First-principles data

PBE predicts that Li3VO4 (space group Pmn21) has a lattice constant a of 6.349 Å, a lattice constant b of 5.473 Å, a lattice constant c of 5.002 Å, a density of 2.594 g/cm³ and a mean distance to the nearest neighbour of 1.821 Å. In experiments on it, a = 6.326, b = 5.446, c = 4.947 Å (diffraction, on the paper's own axes).
PBE predicts that monoclinic InGa7PAs7 (space group Cm, #8) (+2% biaxial strain in the (001) plane) has a lattice constant a of 28.29 Å, a lattice constant b of 4.152 Å, a lattice constant c of 6.993 Å, a density of 4.859 g/cm³, a mean distance to the nearest neighbour of 2.487 Å and a shortest distance from P to its first shell of neighbours of 2.417 Å.
PBEsol gives Ge2HfN4 (space group Cc) (+0.5% biaxial strain in the (100) plane) a lattice constant a of 6.417 Å, a lattice constant b of 9.956 Å, a lattice constant c of 5.878 Å, a density of 7.653 g/cm³, a mean distance to the nearest neighbour of 1.860 Å and a shortest distance from N to its first shell of neighbours of 1.790 Å.
r2SCAN predicts that orthorhombic SnSiO4 (space group Imm2, #44) (at 7.5 GPa) has a lattice constant a of 5.763 Å, a lattice constant b of 7.856 Å, a lattice constant c of 8.936 Å, a density of 3.461 g/cm³, a mean distance to the nearest neighbour of 1.672 Å and a mean distance from the Sn site to its 4 nearest neighbours of 1.913 Å.
PBE gives Fe3Pt2Co3 (space group P-4m2) (+0.5% biaxial strain in the (001) plane) a lattice constant a of 3.695 Å, a lattice constant c of 7.430 Å, a density of 12.02 g/cm³, a mean distance to the nearest neighbour of 2.601 Å, a shortest distance from Pt to its first shell of neighbours of 2.594 Å and a longest distance from Pt to its first shell of neighbours of 2.647 Å.
PBEsol predicts that ScBiO2Te (space group I4mm) (-1% biaxial strain in the (110) plane) has a lattice constant a of 3.806 Å, a lattice constant c of 12.13 Å, a density of 7.814 g/cm³, a mean distance to the nearest neighbour of 2.382 Å, a shortest distance from Bi to its first shell of neighbours of 2.312 Å and a longest distance from Bi to its first shell of neighbours of 2.312 Å.
r2SCAN gives trigonal CdHg3Zn2Te6 (space group P3m1, #156) a lattice constant a of 4.527 Å, a lattice constant c of 22.43 Å, a density of 6.720 g/cm³ and a mean distance to the nearest neighbour of 2.750 Å.
PBE+U predicts that hexagonal GdRuCo3B (space group P6/mmm, #191) has a lattice constant a of 5.042 Å and a lattice constant c of 7.048 Å.
PBEsol predicts that orthorhombic ZnGaAlO4 (space group Imma, #74) (+0.5% biaxial strain in the (001) plane) has a lattice constant a of 5.804 Å, a lattice constant b of 5.878 Å, a lattice constant c of 8.197 Å, a density of 5.371 g/cm³, a mean distance to the nearest neighbour of 1.939 Å and a shortest distance from Ga to its first shell of neighbours of 1.987 Å.
PBE+D3(BJ) gives rhombohedral BiSbS3 (space group R3m, #160) (+3% uniaxial strain along [1-100]) a lattice constant a of 4.026 Å, a lattice constant c of 26.92 Å, a density of 5.737 g/cm³, a mean distance to the nearest neighbour of 2.732 Å, a shortest distance from S to its first shell of neighbours of 2.663 Å and a longest distance from S to its first shell of neighbours of 2.971 Å.
PBEsol predicts that indium(III) antimonide-I has a lattice constant a of 6.520 Å, a density of 5.670 g/cm³, a mean distance to the nearest neighbour of 2.823 Å and a shortest distance from In to another atom of 2.823 Å. In experiments on it, a = 6.48 Å (cubic) and the density is 5.78 g/cm³ (cubic).
PBEsol predicts that tetragonal VTaO4 (space group P-4m2, #115) has a lattice constant a of 3.429 Å, a lattice constant c of 5.005 Å, a density of 8.351 g/cm³ and a mean distance to the nearest neighbour of 1.986 Å.